First-principles data

We ran PET-OMAD-S (machine-learned potential) on a neutral N-on-C antisite (site 1 of 4) in Hf6NbC4N3 (#8) (pure-element reservoirs, 42-atom supercell) and found that its energy of formation is -2.2 eV.

We ran GGA-PBEsol on Ba2MgAsSb (#36) and found that its frequency of the lowest Γ-point optical mode (negative values denote imaginary frequencies) is 51.12 cm-1.

We ran r²SCAN on a (100)-oriented RbZnInAs2 surface (#12) (film thickness 20.2 Å) and found that its ionization energy is 3.8 eV.

We ran r2SCAN+rVV10 on Mn substituting for Cr in Cr2Rh (Fd-3m) (1 in 16) and found that its substitution energy is 0.1 eV.

We ran r2SCAN+rVV10 on a N atom occupying an O lattice site (4-fold site) in KVS2O8 (#148) (1 in every 32 substituted) and found that its calculated largest gap near EF is 0.978 eV and its calculated gap between the highest occupied and lowest unoccupied levels is 0.000 eV.

When a slab model of the (10-10) surface of Y2Pt4InAl (thickness ≈ 8 Å, Co substituted for the outermost Pt) is calculated with HSE, the calculated electronic band gap is 0.0 eV.

When a Co atom occupying a Ni lattice site in NiCu2O4 (#70) (1 in every 4 substituted) is calculated with r²SCAN, the a-axis lattice constant is 7.762 Å, the lattice constant b is 7.769 Å, the cell parameter along the c axis is 9.856 Å, the mean dopant-site bond length (CN = 4) is 1.832 Å and the change in cell volume per atom is 0.322 %.

When a slab model of the (111) surface of titanium trialuminide (TiAl3) (thickness ≈ 11 Å, Co substituted for the outermost Al) is calculated with r²SCAN, the work function φ is 4.1 eV.

We ran HSE on NiAl2 (Fm-3m) and found that its near-Fermi-level density of states (DOS, window half-width ≈ 0.4 eV) is 0.361 states/eV per atom.

We ran GGA-PBEsol on the (110) surface of PtAg3Zn4 (P4/mmm) (8.2 Å film) and found that its calculated electronic band gap is 0.0 eV.

When L12 Fe3Ge is calculated with HSE, the near-Fermi-level density of states (DOS, window half-width ≈ 0.4 eV) is 0.272 states/eV per atom, the spin polarisation of the electronic states near the Fermi level is -3.30 % and the largest atomic spin magnetic moment is 2.900 μB. When it is measured, the ordered moment is 2.2 μB (for Fe, by magnetisation measurements).

We ran GGA-PBEsol on a Sb atom occupying a Cd lattice site in rock-salt cadmium sulphide (#225) (with 25% antimony) and found that its calculated gap between the highest occupied and lowest unoccupied levels is 0.000 eV.

We ran BEEF-vdW on a Li atom occupying a Pt lattice site in Pt2CuAl (#123) (1 in every 16 substituted) (remark: doubtful: it includes the strain energy of another functional's geometry) and found that its substitution energy is 0.5 eV.

We ran rev-vdW-DF2 on a (010)-oriented Rb3LuF6 surface (#12) (film thickness 9.9 Å) (remark: doubtful: it includes the strain energy of another functional's geometry) and found that its surface formation energy is 0.4 J m⁻².

When Sr2Sb2O2Te3 (#12) is calculated with r²SCAN, the volume per atom is 28 A^3/atom.

We ran r²SCAN on a slab model of the (11-20) surface of SrBiO3 (thickness ≈ 12 Å, indices referred to the ordered cell) and found that its ionization energy is 5.2 eV.

We ran PBEsol+U on copper(II) hexafluorozirconate (CuZrF6) (#12) (remark: doubtful) and found that its reciprocal of the direction-averaged inverse hole effective mass is 1.393 m₀.

When Ca4PdN2 (#63) is calculated with DD-r2SCANH (remark: doubtful), the calculated largest gap near EF is 1.080 eV and the calculated gap between the highest occupied and lowest unoccupied levels is 1.080 eV.

When ordered Nb2.5Ta0.5Ge2 (#83) is calculated with SevenNet-l3i5 (machine-learned potential), the formation enthalpy is -0.5 eV/atom.

We ran rev-vdW-DF2 on a (110)-oriented TiRuO3 surface (#11) (film thickness 10.8 Å) and found that its calculated electronic band gap is 0.5 eV.

We ran r²SCAN on a (10-10)-oriented Ca3IrAl3Si2 surface (#189) (film thickness 17.8 Å) and found that its work function φ is 2.9 eV.

When LiIn5S4Se4 (P-42m) is calculated with r²SCAN, the formation enthalpy is -0.8 eV/atom.

When Pt3CuAl2 (P4/mmm) is calculated with MACE-MPA-0 (machine-learned potential), the volume per atom is 14 A^3/atom.

When a neutral Na vacancy in sodium fluorotitanate (Na2TiF6) (#162) (cell size N_atoms = 27) is calculated with LDA+U, the total spin moment ms of the cell is 1 μB and the largest atomic spin magnetic moment is 0.162 μB.

We ran HSE on Ni5Pd3B4 (Cm) (remark: doubtful: it includes the strain energy of another functional's geometry) and found that its enthalpy of mixing ΔH_mix from the Pnnm end members Pd2B and Ni2B is 83.78 meV atom⁻¹.

When a Ta atom occupying a Fe lattice site in rhombohedral BFO (1 in every 6 substituted) is calculated with DD-r2SCANH, the calculated largest gap near EF is 1.668 eV, the calculated gap between the highest occupied and lowest unoccupied levels is 0.159 eV, the total spin moment ms of the cell is 3 μB and the largest atomic spin magnetic moment is 4.001 μB.

When a neutral S vacancy (site 2 of 4) in LiMoS2 (P-1) (32-atom cell, from the pure elements) is calculated with r2SCAN+rVV10, the energy of formation is 4.2 eV.

We ran HSE on a (11-20)-oriented CaPtP surface (#194) (film thickness 6.0 Å) (remark: doubtful: it includes the strain energy of another functional's geometry) and found that its surface formation energy is 1.3 J m⁻².

We ran BEEF-vdW on a neutral Cu vacancy (site 1 of 3) in Cu5Ge (C2/m) (36-atom cell) and found that its near-Fermi-level density of states (DOS, window half-width ≈ 0.4 eV) is 0.306 states/eV per atom.

We ran PET-OMat-S (machine-learned potential) on TiRhSi (#62) and found that its volume per atom is 15 A^3/atom.

When the (10-10) surface of PdNiCu2 (R-3m) (4.5 Å film) is calculated with GGA-PBEsol, the total magnetic moment per atom is 0.1 Bohr magnetons per atom.

When a (010)-oriented SrMgH4 surface (#36) (film thickness 19.9 Å) is calculated with PBEsol+D3(BJ), the E_vac − E_CBM is 2.2 eV.